First-principles data

PBE+U gives Ca12GdAl14 intermetallic [C2/m] a largest spin moment on one atom of 7.070 μB.

DFT (r2SCAN) gives MnVP2O8 [P21/m] a largest spin moment on one atom of 4.490 μB.

hybrid DFT (HSE06) gives vanadium telluride (V2Te3) [R-3] ((0001)-plane biaxial strain: +2%) a largest spin moment on one atom of 2.467 μB.

Experimentally, unstrained NaVO2 (C2/m) has an ordered moment of 0.98 μB (powder, for V). PBE+U predicts that NaVO2 [R-3m] (+3% biaxial strain in the (001) plane, other dimensions held) (remark: not the ground state) has a largest spin moment on one atom of 1.747 μB.

DFT-PBE predicts that NiBrI [R3m] ((0001)-plane biaxial strain: +1.5%) has a largest spin moment on one atom of 1.259 μB.

In experiments on unstrained BiFeO3 (R3c), the ordered moment is 3.8 μB (for Fe, approximate). vdW-DF gives tetragonal bismuth ferrite ((001) plane strained biaxially by +1.6%, remaining dimensions unchanged) a largest spin moment on one atom of 3.744 μB.

hybrid DFT (HSE06) predicts that lithium iron cobalt oxide (Li2FeCoO4) [C2/m] has a largest spin moment on one atom of 4.024 μB.

DFT-PBEsol gives ZnCr2O4 [Fd-3m] (spins ferromagnetic) a largest spin moment on one atom of 2.395 μB.

DFT (r2SCAN) predicts that zinc cadmium copper fluoride (ZnCdCu2F8) [I422] has a largest spin moment on one atom of 0.766 μB.

When CrTe (NiAs type, P63/mmc) is measured, the ordered moment is 2.45 μB (for Cr). hybrid DFT (HSE06) predicts that NiAs-type chromium monotelluride (ferromagnetic) has a largest spin moment on one atom of 3.973 μB.

DFT-PBE predicts that HfMoN2F2 [P-4m2] (using the HfZrN2F2 cell parameters) has a largest spin moment on one atom of 1.491 μB.

DFT-PBEsol predicts that lanthanum ruthenium aluminum oxide (La2RuAlO6) [P4/mmm] (remark: doubtful) has a largest spin moment on one atom of 0.206 μB.